Crystal & Space group & Case & Functional & Remark & Calculated band gap E_g [eV] & experiment \\
\hline
Pd2Sn3 & P-3m1 & - & DFT-HSE06 & - & 0.00 & - \\
CoRh3Sb4P4 & P1 & lattice fixed to that of CoRh3As4P4 & DFT-r2SCAN & - & 0.37 & - \\
Na2BiSbO4 & C2 & - & DFT (LDA) & - & 0.80 & - \\
SbTe & Fm-3m & lattice fixed to that of AsTe & DFT-HSE06 & - & 0.00 & - \\
SrMg2NiF8 & P2/m & spins parallel & DFT-r2SCAN & - & 3.37 & - \\
BeZn3Se4 & P-43m & -3% [001] uniaxial strain & GLLB-SC & - & 2.97 & - \\
gamma-GaSe & R3m & - & TASK & - & 2.27 & band gap = 2.0 eV \\
CsCu2P & I41/amd & - & B3PW91 & - & 2.15 & - \\
MnCoPt6Ni6 & Cm & - & DFT-r2SCAN & - & 0.00 & - \\
Hf4C3O & Cmmm & - & DFT-HSE06 & - & 0.00 & - \\
C18H4Cl4N4S4 & P-1 & under 1.5 GPa pressure & DD-r2SCANH & doubtful: the k-mesh, or the interpolation on it, may be too coarse & 2.13 & - \\
C12H8AgN5O3 & C2 & at 1.5 GPa & DD-r2SCANH & - & 4.81 & - \\